First-principles data

Task: estimate the GGA-PBEsol result for Mg2Zn3O5 (space group Imm2).
Answer: V/N 11.8 Å³/atom

Q: What does GFN1-xTB (tight binding) give for Ti5CN4 (space group I4/m) (+1.6% biaxial strain in the (001) plane)?
A: The V/N is 9.5 Å³/atom.

Task: estimate the vdW-DF-C09 result for CuAu-I ordered In0.5Ga0.5As (+1.5% biaxial strain in the (001) plane).
Answer: V/N 26.4 Å³/atom

Task: estimate the GGA-PBEsol result for layered perovskite Sr2VO4.
Answer: V/N 12.9 Å³/atom
In the lab, Sr2VO4 (I4/mmm) shows a volume of 13.22 Å³/atom (diffraction).

Q: What does rigid-ion Morse (force field) give for GeTi2O6 (space group C2) (remark: doubtful)?
A: The V/N is 18.5 Å³/atom.

Task: estimate the GFN1-xTB (tight binding) result for NbWS3Se (space group P3m1).
Answer: V/N 17.1 Å³/atom

Task: estimate the SevenNet-0 (machine-learned potential) result for rutile MgF2 (space group P42/mnm) (-1.5% uniaxial strain along [100]).
Answer: V/N 11.2 Å³/atom
Measurements on unstrained MgF2 (P42/mnm) find a volume of 10.88 Å³/atom (diffraction).

Task: estimate the GGA-PBEsol result for TaNb2N3 (space group P21/m) (+2% uniaxial strain along [001]).
Answer: V/N 10.6 Å³/atom

Task: estimate the rigid-ion Morse (force field) result for SnSiGeO6 (space group P1) (+2.4% biaxial strain in the (010) plane).
Answer: V/N 16.9 Å³/atom

Q: What does GGA-PBEsol give for Ru2PtNi2Si10 (space group R3m)?
A: The V/N is 14.3 Å³/atom.

Q: What does rVV10 give for WZrS2Te2 (space group P-6m2)?
A: The V/N is 23.4 Å³/atom.

Q: What does PET-OMAD-S (machine-learned potential) give for rock-salt cadmium telluride?
A: The V/N is 26.9 Å³/atom.
Measurements on CdTe (F-43m) find a volume of 34.01 Å³/atom (diffraction).

Task: estimate the MACE-MPA-0 (machine-learned potential) result for CSi9 (space group I-4m2).
Answer: V/N 18.1 Å³/atom

Task: estimate the BLYP result for La3Sc (space group Imm2) (-2.4% uniaxial strain along [010]).
Answer: V/N 35.8 Å³/atom

Q: What does GGA-PBE give for BaBiO3 (barium bismuthate) (space group Pm-3m) (started as Pm-3m)?
A: The V/N is 17.7 Å³/atom.
When BaBiO3 (C2/m) is measured, the volume is 16.51 Å³/atom (diffraction).

Q: What does optB88-vdW give for CrSBr (chromium sulfur bromide) (space group Pmmn) (spins alternating (110) planes)?
A: The V/N is 21.6 Å³/atom.